RbReCl6 [R-3, no. 148], (10-10) biaxial strain, ε = +0.5% | GGA-PBEsol | volume 26.4 Å³ per atom
In2Ga3BP6 [Pmm2] | HSE | volume 20.4 Å³ per atom
Zn4SeS2Te [Cm, no. 8], +3.6% uniaxial strain parallel to [100] | GGA-PBEsol | volume 22.4 Å³ per atom
LaNiBN [P4/nmm] | PET-OMAD-S (machine-learned potential) | volume 12.8 Å³ per atom [experiment: volume = 13.29 Å³/atom (diffraction)]